MVS gives tetragonal Zr2AgSe4 (I41/amd, tetragonal) an average DOS within approximately ±0.4 eV of the Fermi level of 0.440 states/eV per atom.
PBEsol predicts that Pt_Pd in tetragonal Ir2PdZn4 (I4/mmm, tetragonal) (1 in every 4 substituted) has an average DOS within approximately ±0.4 eV of the Fermi level of 0.251 states/eV per atom.
r2SCAN gives the (010) facet of orthorhombic CsCNSe (Pnma, orthorhombic) (thickness t = 15.9 Å) a specific surface energy of 0.1 J/m2.
r2SCAN+D3(BJ) predicts that the (010) surface of Sc6Cu5Zn (Cmmm) (6.8 Å film) (remark: doubtful: it includes the strain energy of another functional's geometry) has a specific surface energy of 1.7 J/m2.
r2SCAN predicts that tetragonal ordered La3In0.75Ga0.25 (P4/mmm, tetragonal) has a unit-cell parameter a of 5.036 Å and a unit cell dimension c of 20.19 Å.
r2SCAN+SOC predicts that the (100) facet of tetragonal Tl2ZnF4 (I4/mmm, tetragonal) (thickness t = 6.2 Å) has a specific surface energy of 0.4 J/m2.
r2SCAN+rVV10 predicts that N_C (5-fold site) in monoclinic magnesium sesquicarbide (C2/m, monoclinic) (1 in every 36 substituted) has a substitution energy of -0.2 eV.
MS0 gives the (110) facet of orthorhombic W2PtPd3 (Pmm2, orthorhombic) (thickness t = 9.0 Å) an average DOS within approximately ±0.2 eV of the Fermi level of 0.588 states/eV per atom.
PET-OMAD-S (machine-learned potential) predicts that the (001) facet of tetragonal ZrIr4Sn6 (I-42m, tetragonal) (thickness t = 4.8 Å) has a specific surface energy of 1.3 J/m2.
PBEsol gives a neutral O vacancy (4-fold site) in BaNiSe2O8 (R-3) (36-atom cell) a total spin moment ms of the cell of 6 Bohr magnetons and a max. atomic spin moment ms of 1.579 Bohr magnetons.
PBEsol gives Pt substituting for Os in NpOs2Si2 (I4/mmm) (1 in 10) a substitution energy of -1.0 eV.
RS-DDH predicts that triclinic BaSnNb2O8 (P-1, triclinic) has a theoretical largest gap near EF of 7.239 eV and a theoretical E_LUMO − E_HOMO of 7.239 eV.
mBEEF predicts that Sb_Si (site 1 of 5) in monoclinic CoNi4Si10 (C2/m, monoclinic) (1 in every 30 substituted) has an average DOS within approximately ±0.4 eV of the Fermi level of 0.236 states/eV per atom.
WC predicts that Zr_La in rhombohedral La2FeSnO6 (R-3, rhombohedral) (1 in every 6 substituted) (remark: not the ground state; doubtful: it includes the strain energy of another functional's geometry) has a substitution energy of 0.3 eV.
LDA gives tetragonal FeIr3AgRh11 (P4/mmm, tetragonal) an average DOS within approximately ±0.4 eV of the Fermi level of 1.277 states/eV per atom, a spin polarisation in the vicinity of the Fermi level of -2.99 % and a max. atomic spin moment ms of 2.922 Bohr magnetons.
HISS predicts that the (10-10) facet of hexagonal Mg3RhAl3Si2 (P-62m, hexagonal) (thickness t = 5.8 Å) (remark: doubtful) has a work function Φ of 4.4 eV.
r2SCAN gives an ultrathin sheet of orthorhombic diphosphorus trisulfide (Pmn21, orthorhombic) (1-layer slab) an ionization energy of 6.4 eV.
r2SCAN gives Zn_Mg^× in tetragonal SrMgPt2Zn (I-4m2, tetragonal) (25-atom supercell, elemental reference states) an E_form of 0.3 eV.
PBEsol predicts that the (100) facet of tetragonal ScNi2P2 (I4/mmm, tetragonal) (thickness t = 5.6 Å) has a specific surface energy of 1.8 J/m2.
PET-OMAD-S (machine-learned potential) predicts that a neutral Si vacancy (site 6 of 7) in TaSi7C8 (Cm) (32-atom cell, from the pure elements) has an E_form of 6.4 eV.
LDA gives Ba2Sr2Zn3F14 (P3) (remark: doubtful: it includes the strain energy of another functional's geometry) a ΔHf of -3.5 eV per atom.
PBEsol gives tetragonal Ru5Co4Ni (P4/m, tetragonal) a cell volume per atom of 12 A^3/atom.
HSE06 gives the (010) facet of monoclinic ZrTi5C6 (C2/m, monoclinic) (thickness t = 13.9 Å) an average DOS within approximately ±0.2 eV of the Fermi level of 0.206 states/eV per atom.
r2SCAN predicts that a (100) film of BaAl2S4 (about 8 Å thick (on the ordered crystal's own axes), with Se for the outermost S) has an electron affinity χ of 2.8 eV.
r2SCAN gives tetragonal ordered Li2RhAl0.5Ga0.5 (P-4m2, tetragonal) an average DOS within approximately ±0.4 eV of the Fermi level of 0.289 states/eV per atom and an energy of mixing ΔE_mix (reference states: Li2RhGa and Li2RhAl, both in space group F-43m) of -1.350 meV/atom.
LDA predicts that trigonal NbWCo4 (P-3m1, trigonal) has an average DOS within approximately ±0.4 eV of the Fermi level of 1.517 states/eV per atom.
MS-B86bl predicts that the (100) facet of tetragonal Ti2Ni2Al (P4/mbm, tetragonal) (thickness t = 10.1 Å) has a work function Φ of 3.7 eV.
BEEF-vdW gives Zn_Hf^× (18-fold site) in monoclinic Hf3Cu2Zn9 (C2/m, monoclinic) (28 atoms/cell) an average DOS within approximately ±0.4 eV of the Fermi level of 0.436 states/eV per atom.
r2SCAN gives the (010) facet of monoclinic silicon (P21/m, monoclinic) (9.6 Å film with H-terminated surfaces) (remark: doubtful: the cell isn't fully relaxed) a theoretical Eg of 1.9 eV. When bulk Si (diamond structure, Fd-3m) is measured, the band gap is 1.11 eV.
GAM gives rhombohedral ordered ScTe0.5Se0.5 (R-3m, rhombohedral) (remark: doubtful: it includes the strain energy of another functional's geometry) a ΔHf of -0.8 eV per atom.
PBEsol gives orthorhombic NiHfAs2 (Pnma, orthorhombic) (remark: without LO-TO splitting) a highest Γ-point phonon frequency of 259 1/cm.
PBE0 gives chalcopyrite cadmium germanium arsenide (I-42d, tetragonal) a theoretical largest gap near EF of 0.940 eV and a theoretical E_LUMO − E_HOMO of 0.940 eV. As measured, it has a band gap of 0.57 eV.